First-principles data

DFT (PBEsol) predicts that a (11-20)-oriented LiScS2 surface in #187 (film 8.7 angstroms in thickness) has an ionization potential of 5.12 eV.
DFT (r2SCAN) predicts that a (010)-oriented Ga2AlPAs2 surface in #44 (film 17.8 angstroms in thickness) has an ionization potential of 5.45 eV.
DFT (PBE) predicts that a (11-20)-oriented InAlSbBi surface in #160 (film 9.2 angstroms in thickness) has an ionization potential of 4.49 eV.
DFT (r2SCAN) predicts that a (11-20)-oriented SnGeSTe surface in #160 (film 6.2 angstroms in thickness) has an ionization potential of 4.55 eV.
DFT (PBE) predicts that a (11-20)-oriented Pb3SSeTe surface in #156 (film 4.3 angstroms in thickness) has an ionization potential of 4.79 eV.
LAK predicts that a free-standing 2D crystal of 2H beta-gallium selenide (1-layer) has an ionization potential of 6.19 eV. Experimentally, GaSe (P-6m2) has an ionisation energy of 5.4 eV (ultraviolet photoemission in ultrahigh vacuum).
DFT (PBE) predicts that a (100)-oriented LiBeAs surface in #129 (film 3.7 angstroms in thickness) has an ionization potential of 3.87 eV.
r2SCAN+rVV10 gives a free-standing 2D crystal of ordered Sn0.5Ge0.5Se in #11 (2L) an ionization potential of 4.87 eV.